First-principles data

[PBEsol+SOC] Ni3Fe in #139, same cell size and shape as FePd3: net magnetization = 1.25 Bohr magnetons per atom; vs measured: unstrained Ni3Fe (Cu3Au type, Pm-3m): saturation moment per atom 1.2 μB (0 K, ordered state)
[DFT-PBEsol] CdCs2Cl3I in #107: volume = 35.7 Å³ per atom
[optB88-vdW] BaAg2Si2 in I4/mmm, -1% biaxial strain in the (110) plane: density of states within about 0.2 eV of the Fermi energy = 0.378 states/eV per atom, E(ε) − E(0) = 1.698 meV atom⁻¹, mean biaxial stress (tension positive) = -1.212 GPa
[PET-OMat-S (machine-learned potential)] In2O3 in Pbcn, +1.5% biaxial strain in the (010) plane: volume = 13.1 Å³ per atom; vs measured: unstrained In2O3 (R-3c): volume 12.61 Å³/atom (diffraction)
[DFT (LDA)] Ge4C in #160, +1% (0001) biaxial strain: theoretical electronic band gap = 0.00 eV
[DFT-PBEsol] Bi2Sr2Ba in #164, same cell size and shape as BaSr2Sb2 (remark: without LO-TO splitting): maximum zone-center phonon frequency (no LO-TO splitting) = 127 cm^-1
[rSCAN] Ba2AsCl in #166: ΔEf = -1.98 eV/atom
[DFT-PBEsol] AgPdO2 in #53: a-axis lattice constant = 5.403 Å, unit cell dimension b = 4.468 Å, cell parameter along the c axis = 4.395 Å, crystal density = 7.711 g/cm³, ⟨dNN⟩ = 2.039 Å
[DFT-PBEsol] cubic spinel In2CdO4, +1% (110) biaxial strain: E(ε) − E(0) = 1.830 meV atom⁻¹, mean biaxial stress (tension positive) = 2.116 GPa
[DFT-HSE06] ordered Ta0.5Nb0.5Pd in #99, same cell size and shape as TaVPd2: softest optical mode frequency at q = 0 (negative if unstable) = 155.9 cm^-1
[HSEsol] AgHg2GaTe4 in I-42m, -2.4% biaxial strain in the (001) plane: theoretical electronic band gap = 0.55 eV
[WC] Ag3CaGe in #99: theoretical electronic band gap = 0.00 eV
[DFT-r2SCAN] In3Ga3As2Bi4 in Pmm2: crystal density = 6.704 g/cm³, ⟨dNN⟩ = 2.712 Å, a-axis lattice constant = 4.463 Å, unit cell dimension b = 4.474 Å, cell parameter along the c axis = 19.10 Å, Bi-site bond length averaged over the 4 nearest neighbours = 2.806 Å
[DFT (LDA)] PdSrSb in #194: theoretical electronic band gap = 0.00 eV
[DFT-r2SCAN] InLiLaNaCl6 in #146: average ε∞ = 3.069, directionally averaged long-wavelength refractive index = 1.752, linear birefringence (e-ray index minus o-ray index) = -0.046
[DFT-HSE06] BeCu2SnTe4 in I-4, -1.6% uniaxial strain along [100]: theoretical minimum direct band gap = 1.051 eV, E(ε) − E(0) = 1.052 meV atom⁻¹, σ_uniaxial (tensile > 0) = -0.766 GPa
[DSH] Zn2CdS3 in #119, +1.5% (001) biaxial strain: theoretical electronic band gap = 3.23 eV
[PET-OMAD-S (machine-learned potential)] Ti3Cd in P63/mmc: volume = 17.2 Å³ per atom
[DFT-r2SCAN] stannite-type ZnCu2GeTe4, -4.5% [110] uniaxial strain: softest optical mode frequency at q = 0 (negative if unstable) = 53.86 cm^-1
[rev-vdW-DF2] Mg2Pb3S5 in R-3m: average electron effective mass = 0.34 mₑ
[SG4] HfGaSi in Imma: volume = 15.8 Å³ per atom
[PET-OMAD-S (machine-learned potential)] Zn10PtPd in #12: aggregate shear-wave velocity VS = 2.080 km/s, elastic-constant Debye temperature TD = 290.3 K
[PBEsol+D3(BJ)] RbTlCuAuI4 in C2, -0.5% uniaxial strain along [100]: theoretical minimum direct band gap = 2.533 eV
[DFT-HSE06] AlZr2 in #140, same cell size and shape as Zr2Si (remark: without LO-TO splitting): maximum zone-center phonon frequency (no LO-TO splitting) = 403 cm^-1
[DFT-HSE06] PtBa2O4 in #65: theoretical electronic band gap = 1.98 eV
[PET-OMAD-S (machine-learned potential)] MgHg2ZnS4 in P3m1: shear modulus (VRH average) = 17.25 GPa, modulus of elasticity (Hill average) = 47.27 GPa, elastic constant C11 = 82.73 GPa, elastic constant C12 = 51.33 GPa, elastic constant C13 = 44.40 GPa, elastic constant C33 = 102.8 GPa
[SOGGA11] SrW2Si2C in P4/mmm: incompressibility = 137 GPa
[DFT-r2SCAN] Ru2PtCu2Al3 in Cmm2: theoretical electronic band gap = 0.00 eV
[DFT-HSE06] Ta2W2MoN5 in P3m1, +2.4% uniaxial strain along [0001], other dimensions held: density of states within about 0.2 eV of the Fermi energy = 0.370 states/eV per atom, E(ε) − E(0) = 13.11 meV atom⁻¹, σ_uniaxial (tensile > 0) = 16.40 GPa
[DFT-PBEsol] V2ZnCu in P4mm, on the lattice of V2AuCu: phonon-limited basal-plane resistivity at 300 K = 31.26 uOhm cm, phonon-induced electrical resistivity in the c direction at 300 K = 105.9 uOhm cm, electron-phonon coupling strength λ = 0.884, electron mean free path (EMFP) at 300 K = 2.053 nm
[DFT-HSE06] Ba4RhAsBrCl in P2/m, +2% uniaxial strain along [010], other dimensions held: theoretical minimum direct band gap = 1.489 eV
[PET-OMAD-S+D3(BJ) (machine-learned potential)] Cu2O in #224, +3% (110) biaxial strain: volume = 12.1 Å³ per atom; vs measured: unstrained Cu2O (Pn-3m): volume 12.97 Å³/atom (diffraction)